DFT results

We ran PBEsol+D3(BJ) on chalcopyrite magnesium silicon diphosphide [I-42d, No. 122] and found that its formation energy from the elements is -0.37 eV/atom.
When a PtTe(101) slab [P4_2/mmc, No. 131] (film 13.6 angstroms in thickness) is calculated with PBEsol, the specific surface energy is 0.56 J m-2.
When a PdEuP(11-20) slab [P6_3/mmc, No. 194] (film 6.2 angstroms in thickness) is calculated with PBEsol, the average nearest-neighbor distance is 2.556 Å, the slab thickness between the outermost nuclei is 4.224 Å and the minimum interatomic distance is 2.337 Å.
When the neutral potassium self-interstitial in AuK2Sb [Cmcm, No. 63] (32-atom supercell, referenced to the pure elements) is calculated with PBEsol (remark: doubtful), the defect formation energy is 1.23 eV.
In the lab, undoped BN (cubic, F-43m) shows a band gap of 6.4 eV. We ran LDA on a neutral fluorine interstitial defect in cubic boron nitride (cell size N_atoms = 54) and found that its theoretical largest spacing between adjacent energy levels near the Fermi level is 2.314 eV and its theoretical E_LUMO − E_HOMO is 0.422 eV.
Experimentally, MgAl2O4 (Cmcm) has a bulk modulus of 219 GPa (powder, synchrotron X-ray diffraction in a diamond anvil cell). We ran PBEsol on calcium titanate-type magnesium aluminum oxide and found that its B_0 is 208 GPa.
We ran PBEsol on Ni5Pd2Fe [I4/mmm, No. 139] (remark: without LO-TO splitting) and found that its maximum zone-center phonon frequency (no LO-TO splitting) is 290 cm⁻¹.
We ran HISS on Cu2Te [C2/m] and found that its density of electronic states g(E) within roughly 0.4 eV on either side of the Fermi level is 0.145 states/eV per atom.
We ran rMS-RPBEl on In2Au2Ca [I4/mmm, No. 139] (remark: doubtful: it includes the strain energy of another functional's geometry) and found that its formation energy from the elements is -0.54 eV/atom.
Experimentally, undoped MgGeO3 (Pbca) has an optical gap of 5.68 eV (polycrystal, 295 K, diffuse reflectance). When a sulfur-on-oxygen substitution (site 2 of 3) in clinoenstatite-type magnesium metagermanate (1 in every 24 substituted) is calculated with LDA, the theoretical largest spacing between adjacent energy levels near the Fermi level is 1.966 eV and the theoretical E_LUMO − E_HOMO is 1.966 eV.
We ran r2SCAN+D3(BJ) on a neutral Cd-on-Ag antisite in RbAg3CdC6N6 [P312] (34-atom cell, from the pure elements) (remark: doubtful: it includes the strain energy of another functional's geometry) and found that its defect formation energy is 0.79 eV.
We ran HSE06 on Cd2Cu2Ba2S5 [C2/m, No. 12] and found that its formation energy from the elements is -1.22 eV/atom.